Benchmark for SnS (Pnma)

Formation energy
- calculated, PET-OMat-S (machine-learned potential): -0.457 eV/atom
- calculated, SevenNet-0 (machine-learned potential): -0.451 eV/atom
- calculated, DFT (PBEsol): -0.495 eV/atom
- calculated, DFT-LDA: -0.518 eV/atom
- calculated, HSE06+D3: -0.537 eV/atom
- calculated, DFT (PBE): -0.49 eV/atom
- calculated, PET-MAD-S 1.6 (machine-learned potential): -0.508 eV/atom
- calculated, WC: -0.573 eV/atom
- calculated, vdW-DF-cx: -0.523 eV/atom
- calculated, HSEsol: -0.468 eV/atom
- calculated, PET-OMAD-S (machine-learned potential): -0.503 eV/atom
- expt.: -100 kJ/mol, or -0.518 eV/atom (formation enthalpy, 298 K)
- expt.: -100 kJ/mol, or -0.5182 eV/atom (formation enthalpy, 298 K)
- expt.: -24 kcal/mol, or -0.52 eV/atom (formation enthalpy, herzenbergite)
- expt.: -100.42 kJ/mol, or -0.52039 eV/atom (formation enthalpy, 298 K)

Electron mobility at 300 K
- calculated, PBEsol on HSE06 bands + SOC: 308.1 cm²/(V s)
- expt.: 92 cm²/(V s) (single crystal, 1.7e+18 carriers per cm³, 298 K, n-type, S-deficient SnS1-x (Sn:S about 1:0.96))
- expt.: 8.3 cm²/(V s) (polycrystal, n-type, grain-boundary scattering present)
- expt.: 13 cm²/(V s) (orthorhombic)

Direct gap
- calculated, PBE0: 1.98 eV
- calculated, GLLB-SC: 1.35 eV
- calculated, HSE06 hybrid DFT: 1.16 eV
- calculated, MS0: 1.24 eV
- calculated, HSE06@PBE: 1.24 eV
- calculated, mBJ+SOC: 1.11 eV
- calculated, DFT (PBEsol): 0.79 eV
- calculated, PBEsol+SOC: 0.77 eV
- calculated, optB86b-vdW: 0.84 eV
- calculated, GW (G₀W₀@PBE): 1.09 eV
- calculated, DFT-LDA: 0.79 eV
- calculated, DFT (PBE): 0.84 eV
- calculated, HSEsol: 1.32 eV
- calculated, HSE06+D3: 1.21 eV
- expt.: 1.3 eV (smallest direct gap, alpha-SnS, orthorhombic Pnma, single crystal, 300 K, spectroscopic ellipsometry)

Longitudinal speed of sound
- calculated, DFT-LDA: 3.783 km/s
- calculated, PET-MAD-S 1.6 (machine-learned potential): 3.09 km/s
- calculated, DFT (PBEsol): 3.656 km/s
- expt.: 3715 m/s, or 3.715 km/s (ultrasonic pulse echo)

Shear modulus
- calculated, PET-MAD-S 1.6 (machine-learned potential): 16.05 GPa
- calculated, DFT-LDA: 26.35 GPa
- calculated, DFT (PBEsol): 24.61 GPa
- expt.: 14.5 GPa (ultrasonic pulse echo)
- expt.: 23.1 GPa (at room temperature, from the speeds of sound, on a sintered polycrystal)
- expt.: 23.11 GPa (polycrystal, 97% dense, ultrasonic speeds)

Electronic dielectric constant
- calculated, r2SCAN with independent particles and G0W0's gap: 14.22
- calculated, r2SCAN meta-GGA: 14.49
- expt.: 14 (single crystal, along c, 300 K, oscillator fit to polarised far-infrared reflectivity)
- expt.: 19 (single crystal, along b, 300 K, oscillator fit to polarised far-infrared reflectivity)